formula  symmetry  case  theory  mean atomic volume [Å³/atom]  measured
Ba2Sc2O5  Pbam  at 4 GPa  HSE06  15.1  -
In3NiAu3Pd2  P-62m  5 GPa  PET-OMat-S (machine-learned potential)  17.2  -
VHf2S6  R-3  1 GPa  rev-vdW-DF2  19.7  -
Sn5SSe3Te  I4mm  +1% uniaxial strain parallel to [001]  HSE06  28.3  -
SnSiP2  I-42d  -  optB88-vdW  22.7  -
V3Mg2O8  C2/m  +1.5% (001) biaxial strain  r²SCAN  10.4  -
Zr3Mo2C2N3  R3m  at 5 GPa  CHGNet 0.3.0 (machine-learned potential)  11.5  -
MgBaC2N4  R-3m  -  WC  15.5  -
TlBiF6  R-3  -  AM05  18.3  -
Tl3Pt2  P-3m1  -  HSE06  22.2  -
vanadium dioxide  Fm-3m  -  LDA+U  8.6  VO2 (P21/c): volume = 9.84 Å³/atom (diffraction)
TaCs2Br6  Fm-3m  -  LDA  30.8  -